First-principles data

SiO₂ (No. 9) was studied in PET-OMat-S (machine-learned potential), where its volume equals 16 Å³/atom. Experiment gives it a volume of 14.74 Å³/atom (diffraction). Al₆TaW (No. 12) was studied in PET-OMAD-S (machine-learned potential), where its volume equals 15 Å³/atom. In₃Au₂Pd (No. 160) was studied in r2SCAN, where its volume equals 22 Å³/atom. Hf₆CN₃ (No. 6) (-0.75% biaxial strain in the (100) plane) was studied in PBEsol, where its volume equals 14 Å³/atom. Within PBEsol, IrRu₆ (No. 164) (at 3 GPa) is found to have a volume of 13 Å³/atom. Al₂TaZr₃C₂ (No. 156) (+1.5% uniaxial strain along [0001]) was studied in CHGNet 0.3.0 (machine-learned potential), where its volume equals 17 Å³/atom. Within PET-OMAD-S (machine-learned potential), WTa₂ (No. 69) (+1.5% uniaxial strain along [100]) is found to have a volume of 17 Å³/atom. Within PBE+D3(BJ), TlInS3 (R3m) (-1% biaxial strain in the (0001) plane) is found to have a volume of 22 Å³/atom.